compound & symmetry & system & method & remark & result & experimental value \\
\hline
MoCu$_{2}$ & I4/mmm & - & SevenNet-0 (machine-learned potential) & - & frequency of the lowest Γ-point optical mode (negative values denote imaginary frequencies) 116.7 cm^-1 & - \\
In3Al4As4P3 & R3m & - & DFT-PBEsol & - & hole effective mass (harmonic mean over directions) 0.195 m_0 & - \\
LaCuAl & P$\bar{6}$m2 & - & DFT-HSE06 & - & DOS within ~0.2 eV of E$_{F}$ 0.705 states/eV per atom; Fermi velocity averaged over the Fermi surface 3.466 10⁵ m/s & - \\
GaGeS$_{3}$ & P$\bar{3}$1m & - & r2SCAN+D3(BJ) & - & hole effective mass (harmonic mean over directions) 1.101 m_0; modulus of rigidity (Hill average) 20.40 GPa; Hill-averaged Young's modulus 52.36 GPa; c$_{11}$ 151.6 GPa; c$_{12}$ 48.73 GPa & - \\
Ge$_{3}$Si$_{2}$C & P3m1 & +3% uniaxial strain along [0001], other dimensions held & DFT-HSE06 & - & DOS within ~0.4 eV of E$_{F}$ 0.070 states/eV per atom & - \\
ScInSi2 & P-3m1 & on the lattice of ScAlSi2 & DFT-r2SCAN & - & DOS within ~0.2 eV of E$_{F}$ 0.240 states/eV per atom & - \\
GaAl$_{5}$P$_{5}$As & P3m1 & -2.4% biaxial strain in the (0001) plane & DFT-PBEsol & - & hole effective mass (harmonic mean over directions) 0.364 m_0; strain energy per atom 14.39 meV/atom; mean in-plane normal stress in the tension-positive convention -4.707 GPa & - \\
Nb$_{3}$Mo$_{2}$Co & Cmmm & - & DFT-r2SCAN & - & DOS within ~0.4 eV of E$_{F}$ 0.696 states/eV per atom; spin polarisation of the electronic states near the Fermi level 17.83 %; highest spin moment of any atom 1.548 Bohr magnetons & - \\
MnTiF6 & R-3 & - & DFT-r2SCAN & - & bulk modulus 14 GPa & - \\
In$_{6}$N$_{2}$P$_{3}$Sb & Pm & - & PET-OMat-S (machine-learned potential) & - & modulus of rigidity (Hill average) 29.31 GPa; Hill-averaged Young's modulus 76.17 GPa; Poisson's ratio from the Hill-averaged bulk and shear moduli 0.299; theoretical Vickers hardness (H$_{v}$, empirical model) 4.426 GPa; longitudinal wave velocity of the polycrystalline aggregate 4.349 km/s; polycrystalline transverse sound velocity 2.327 km/s & - \\
SrMgAg$_{2}$Au$_{3}$ & C2 & - & MACE-MPA-0 (machine-learned potential) & - & formation energy -0.47 eV/atom & - \\
La438 (La$_{4}$Ni$_{3}$O$_{8}$) & I4/mmm & at 8 GPa & PET-OMAD-S (machine-learned potential) & - & V/N 12.6 Å³ per atom & La4Ni3O8 (I4/mmm) at ambient pressure: volume = 13.72 Å³/atom (diffraction) \\
Cd$_{6}$Au & R$\bar{3}$ & - & DFT (LDA) & - & DOS within ~0.2 eV of E$_{F}$ 0.299 states/eV per atom & - \\
C$_{6}$H$_{14}$Cl$_{4}$CoAs$_{2}$ & P2$_{1}$/c & - & rVV10 & - & formation energy -0.25 eV/atom & - \\
C$_{4}$F$_{6}$ & R$\bar{3}$m & at 4.5 GPa & HSE06+D3 & - & computed bandgap 7.43 eV & - \\
HfZr2GeS8 & C222 & - & MS1 & - & hole effective mass (harmonic mean over directions) 0.967 m_0 & - \\
K2TaAlO6 & Fm-3m & - & DFT-r2SCAN & - & DOS within ~0.2 eV of E$_{F}$ 0.585 states/eV per atom & - \\
Na$_{2}$PdS$_{2}$ & Cmc2$_{1}$ & - & DFT-r2SCAN & - & CBM effective mass 0.71 m_0 & - \\
FeCo2NiPd & P-1 & P-1 order with 60% unlike pairs & DFT-r2SCAN & doubtful: it includes the strain energy of another functional's geometry & energy per atom referenced to the P$\bar{1}$-ordered phase with 80% unlike pairs 10.60 meV/atom & - \\
SrCrFeP$_{2}$ & I$\bar{4}$m2 & - & DFT-HSE06 & doubtful & V/N 18.2 Å³ per atom & - \\
Na2MnSnO4 & P2/m & spins alternating (010) planes & DFT-PBEsol & - & total magnetic moment per atom 0.00 μ_B/atom & - \\
H$_{3}$GaNF$_{3}$ & Aem2 & +2.25% biaxial strain in the (010) plane, other dimensions held & DFT-r2SCAN & - & strain energy per atom 2.246 meV/atom; mean in-plane normal stress in the tension-positive convention 2.437 GPa & - \\
Pt$_{4}$Cu$_{3}$AgPb$_{8}$ & P$\bar{3}$m1 & - & MACE-MPA-0 (machine-learned potential) & - & c$_{44}$ 16.85 GPa; Poisson's ratio from the Hill-averaged bulk and shear moduli 0.350; longitudinal wave velocity of the polycrystalline aggregate 2.565 km/s; polycrystalline transverse sound velocity 1.233 km/s; Debye temperature from elastic constants 144.7 K & - \\
SrYLuF$_{8}$ & C2/m & - & PET-MAD-S 1.6 (machine-learned potential) & - & V/N 12.9 Å³ per atom & - \\
monoclinic Cd2Zn3SeSTe3 & Cm & - & DFT-PBEsol & - & energy per atom referenced to the Cm-ordered phase with 67% unlike pairs -8.678 meV/atom & - \\
ZrTi$_{2}$S$_{3}$Se$_{3}$ & Cm & - & rev-vdW-DF2 & - & DOS within ~0.2 eV of E$_{F}$ 0.210 states/eV per atom & - \\
SiH4 & I-43m & -0.8% biaxial strain in the (111) plane & rVV10 & - & computed bandgap 6.46 eV & - \\
Y2ZrN3 & P-3m1 & - & HSEsol & - & computed bandgap 0.00 eV & - \\
IrCo4Al5 & P4/mmm & - & r2SCAN+rVV10 & - & DOS within ~0.2 eV of E$_{F}$ 0.399 states/eV per atom & - \\
HfWS4 & C2/m & - & rev-vdW-DF2 & - & formation energy -1.13 eV/atom & - \\
cupric oxide (CuO) & R3m & - & DFT-r2SCAN & - & reflectance R at λ = 589 nm 39.89 %; RI at 589 nm 1.069; optical constant k at λ = 589 nm 1.683; RI at 193 nm 1.544; optical constant k at λ = 193 nm 0.456 & CuO (C2/c): refractive index = 2.54 (long-wavelength limit, n infinity) \\
molybdenum disulfide (MoS$_{2}$) & Pa$\bar{3}$ & at 2 GPa & mBEEF & doubtful & spin polarisation of the electronic states near the Fermi level -14.44 % & - \\